First-principles data

DFT-r2SCAN run on NaTe2 (space group No. 140), (100)-oriented surface (remark: perhaps lowered by a distortion) finished: surface formation energy = 0.20 J/m²
r2SCAN+rVV10 run on SiTeS (space group No. 9), (010)-oriented surface finished: surface formation energy = 0.58 J/m²
DFT-r2SCAN run on La4MgNi (space group No. 216) finished: ΔE_f = -0.16 eV atom⁻¹
r2SCAN+rVV10 run on GaGe3 (space group No. 122) finished: mean atomic volume = 22.8 Å³/atom
r2SCAN+U+rVV10 run on Mn3O2(TeO3)2 (space group No. 15) finished: mean atomic volume = 13.6 Å³/atom
DFT-HSE06 run on Ca3Ga4O9 (space group No. 35) finished: mean atomic volume = 13.4 Å³/atom; vs experiment: volume = 13.39 Å³/atom (diffraction)
DFT-r2SCAN run on Th2HSe (space group P4/nmm) finished: magnetic moment per atom = 0.00 μB per atom
r2SCAN+rVV10 run on CsCdAs (space group P-6m2) finished: lowest E_f (antisite pair) = 1.82 eV
r2SCAN+rVV10 run on CaY3ZnGaSe8 (space group No. 31), (120)-oriented surface finished: surface formation energy = 0.68 J/m²
r2SCAN+rVV10 run on Gd5IrSb4 (space group No. 87), (310)-oriented surface finished: surface formation energy = 0.76 J/m²
DFT-r2SCAN run on Zr2InN MAX phase, (10-10)-oriented surface finished: adsorption energy of intact H2 (r²SCAN) = -0.23 eV
DFT-r2SCAN run on indium(III) oxide (space group No. 62) finished: theoretical band gap E_g = 0.90 eV; vs experiment: In2O3 (cubic bixbyite, Ia-3): band gap = 2.7 eV (single crystal, photoemission)
DFT-r2SCAN run on Hf7OsO16 (space group No. 1) finished: ΔE_f = -3.37 eV atom⁻¹
r2SCAN, from the elastic constants run on ScNi3 (space group No. 92) finished: longitudinal elastic wave velocity of the polycrystalline aggregate = 5.98 km s⁻¹, polycrystalline transverse sound velocity = 3.14 km s⁻¹, elastic Debye temperature = 447 K
DFT-r2SCAN run on Tb2MgNi2 (space group No. 127) finished: modulus of elasticity in shear = 28 GPa, modulus of elasticity = 75 GPa
r2SCAN+U run on Zn5Ni24FeO30 (space group No. 12) finished: modulus of elasticity in shear = 99 GPa, modulus of elasticity = 256 GPa